First-principles data

According to r²SCAN, Hf<sub>3</sub>Ta<sub>3</sub>Si<sub>4</sub> (space group Amm2) (under uniaxial strain of +1% in the [100] direction) has a lattice constant a of 3.678 Å, a lattice constant b of 9.568 Å, a lattice constant c of 9.515 Å, a density of 11.81 g/cm³, a mean distance to the nearest neighbour of 2.551 Å and a shortest distance from Ta to its first shell of neighbours of 2.621 Å. According to r²SCAN, Bi2O2Se (space group I4/mmm) has a mean electron effective mass of 0.19 m_e. In the lab, Bi2O2Se (I4/mmm) shows an electron mass of 0.37 m_e (along c). According to r²SCAN, HfZrSi2 (space group P4/mmm) (remark: without LO-TO splitting) has a highest zone-center phonon frequency of 355 cm-1. At the LDA level, GeSe3 (space group P21/m) shows a formation energy of -0.07 eV/atom.